Computed values

## Zr2CSn MAX phase (space group P6_3/mmc, hexagonal)
r2SCAN results
E_form: -0.91 eV per atom

## LaAu3Cu2 intermetallic (space group P6/mmm, hexagonal)
MACE-MPA-0 (machine-learned potential) results
E_form: -0.37 eV per atom

## NiZnGe (nickel zinc germanide) (space group Imma, orthorhombic)
SOGGA results
remark: doubtful: it includes the strain energy of another functional's geometry
E_form: -0.15 eV per atom

## CaMnAs (calcium manganese arsenide) (space group P4/nmm, tetragonal)
rVV10 results
E_form: -0.55 eV per atom

## K4CdBi2 intermetallic (space group R-3m, rhombohedral)
r2SCAN results
remark: doubtful: it includes the strain energy of another functional's geometry
E_form: -0.49 eV per atom

## Sn3Ge2Si (space group Imm2, orthorhombic)
r2SCAN results
E_form: 0.05 eV per atom

## SiSe2 (space group I4/mcm, tetragonal)
SCAN results
remark: doubtful: it includes the strain energy of another functional's geometry
E_form: -0.47 eV per atom
measured: SiSe2 (Ibam): formation enthalpy = -180 kJ/mol (298 K, thermochemical tables)

## BaGd2O3 (barium gadolinium oxide) (space group P-3m1, trigonal)
HSE06 results
remark: not the ground state
E_form: -2.71 eV per atom

## Ag3NbSe4 (silver niobium selenide) (space group P-43m, cubic)
AM05 results
E_form: -0.41 eV per atom

## Sr2LaCu intermetallic (space group P4mm, tetragonal)
PBEsol results
E_form: 0.05 eV per atom

## ScCoRhSi2 (scandium cobalt rhodium silicide) (space group I-4m2, tetragonal)
r²SCAN-L results
E_form: -0.81 eV per atom

## Si5Sn (space group P3m1)
HSE06 results
E_form: 0.11 eV per atom

## Ta4CO3 (space group Pm-3m, cubic)
r2SCAN results
E_form: -0.95 eV per atom

## Cu2CdGeSeTe3 (space group Cm, monoclinic)
optB86b-vdW results
remark: doubtful: it includes the strain energy of another functional's geometry
E_form: -0.16 eV per atom

## Ni4AgIn intermetallic (space group Cmmm, orthorhombic)
rev-vdW-DF2 results
E_form: 0.05 eV per atom

## AgGaTeS (space group I2_12_12_1, orthorhombic)
r²SCAN+D3(BJ) results
remark: doubtful: it includes the strain energy of another functional's geometry
E_form: -0.46 eV per atom

## LuScHf2Ge8 (space group Cm)
SevenNet-0 (machine-learned potential) results
E_form: -0.56 eV per atom

## Hg2Mg3S2Te3 (space group Imm2, orthorhombic)
HSE06 results
E_form: -0.85 eV per atom

## Sn4S6TeSe (space group Cm, monoclinic)
r²SCAN+rVV10 results
E_form: -0.49 eV per atom

## IrRhZnGa (space group F-43m)
PET-OMAD-S (machine-learned potential) results
E_form: -0.50 eV per atom

## BaCa8AsP5 (space group P1, triclinic)
PBEsol results
E_form: -1.13 eV per atom

## Hf4PdGa intermetallic (space group I422, tetragonal)
vdW-DF3-opt2 results
E_form: -0.42 eV per atom

## SbAsSe3 (space group C2/m)
rVV10 results
E_form: -0.16 eV per atom

## ZnHg4S4Te (space group I-4)
rSCAN results
remark: doubtful: it includes the strain energy of another functional's geometry
E_form: -0.33 eV per atom

## La2PdZnAs2O2 (space group P-4m2, tetragonal)
MACE-MPA-0 (machine-learned potential) results
E_form: -1.92 eV per atom

## WHfSi2 (space group P21/m)
r²SCAN+SOC results
E_form: -0.37 eV per atom

## Mg2CdZnS4 (space group P-4m2)
MACE-MPA-0 (machine-learned potential) results
E_form: -1.07 eV per atom

## Mg2Zn2S3Te (space group Cmmm, orthorhombic)
PET-OMat-S (machine-learned potential) results
E_form: -0.79 eV per atom

## PbGeSn2S3Se (space group Pm, monoclinic)
WC results
remark: doubtful: it includes the strain energy of another functional's geometry
E_form: -0.42 eV per atom

## ZrPtS2Se2 (space group P-3m1, trigonal)
r²SCAN+D3(BJ) results
E_form: -1.16 eV per atom

## NiCu intermetallic (space group Pmma, orthorhombic)
SevenNet-l3i5 (machine-learned potential) results
E_form: 0.03 eV per atom

## CaSnWO6 (calcium tin tungsten oxide) (space group P312, trigonal)
r²SCAN+D3(BJ)-ATM results
E_form: -2.43 eV per atom